r2SCAN+U predicts that KPb2MgZnV3O12 in Cc has a volume of 13.9 Å³ per atom.
Experimentally, LuGa3 (Pm-3m) has a volume of 18.11 Å³/atom (diffraction). PBEsol gives L12 LuGa3 a volume of 17.7 Å³ per atom.
r2SCAN predicts that GaGe3Si4 in Pmm2 has a volume of 21.4 Å³ per atom.
r2SCAN gives CaDyTiNbO4N2 in P21 a volume of 11.9 Å³ per atom.
r2SCAN gives InGaVO4 in R3m a volume of 12.0 Å³ per atom.
As measured, NiSb2O4 (P42/mbc) has a volume of 14.79 Å³/atom (diffraction). r2SCAN+U predicts that schafarzikite-type NiSb2O4 has a volume of 15.1 Å³ per atom.
r2SCAN predicts that Ni3SiO5 in C2/m has a volume of 9.4 Å³ per atom.
r2SCAN+rVV10 gives MgCdZn2Te4 in R3m a volume of 31.2 Å³ per atom.
r2SCAN+rVV10 predicts that Cs2RbBi in P63/mmc has a volume of 53.9 Å³ per atom.
r2SCAN predicts that Tl2Sr2O5 in Cmc21 has a volume of 15.7 Å³ per atom.
r2SCAN predicts that LuZr2NbO8 in C2 has a volume of 11.6 Å³ per atom.
r2SCAN gives Ba3FeWMoO9 in P4mm a volume of 13.5 Å³ per atom.
r2SCAN gives Na3MgN in P4/nmm a volume of 22.4 Å³ per atom.
HSE06+D3 gives CsAsS in C2/m a volume of 33.4 Å³ per atom.
When Zn2Mo3O8 (P63mc) is measured, the volume is 11.03 Å³/atom (293 K, diffraction). r2SCAN gives Zn2Mo3O8 in P63mc a volume of 11.0 Å³ per atom.
Experiment gives PtBi (P63/mmc) a volume of 22.13 Å³/atom (diffraction). r2SCAN+rVV10 predicts that NiAs-type PtBi has a volume of 22.7 Å³ per atom.
r2SCAN gives Ba3Al2ThO8 in P21 a volume of 15.5 Å³ per atom.
r2SCAN predicts that MgSn2S4 in Fd-3m has a volume of 23.7 Å³ per atom.
HSE06 gives BaB2C8 in Amm2 a volume of 13.4 Å³ per atom.
r2SCAN+rVV10 predicts that BaPdS2 in Cmcm has a volume of 25.3 Å³ per atom.
r2SCAN predicts that Ba2GeO4 in P21/c has a volume of 17.0 Å³ per atom.
Experimentally, WS2 (R3m) has a volume of 17.74 Å³/atom (diffraction). r2SCAN+rVV10 predicts that WS2 in Pnnm has a volume of 16.9 Å³ per atom.
r2SCANh gives Sr2Bi2ZnTi3O12 in Cm a volume of 13.3 Å³ per atom.
PBEsol predicts that ZnZr2WO8 in I-42m has a volume of 10.7 Å³ per atom.
r2SCAN predicts that La3Tm in P63/mmc has a volume of 36.4 Å³ per atom.
r2SCAN predicts that LiMgCuGa in F-43m has a volume of 15.3 Å³ per atom.
r2SCAN+rVV10 predicts that BaV2O6 in Ccce has a volume of 14.6 Å³ per atom.
Measurements on YRh (Pm-3m) find a volume of 19.77 Å³/atom (diffraction). r2SCAN gives B2 YRh in Pm-3m a volume of 20.0 Å³ per atom.
r2SCAN+rVV10 gives BiMgCdAlTe2 in Imm2 a volume of 33.3 Å³ per atom.
r2SCAN+rVV10 gives YHf3S6 in I41/amd a volume of 21.2 Å³ per atom.
LAK predicts that ordered In0.5Al0.5P in P3m1 has a volume of 23.6 Å³ per atom.
r2SCANh gives CrGeRuO6 in P42nm a volume of 9.9 Å³ per atom.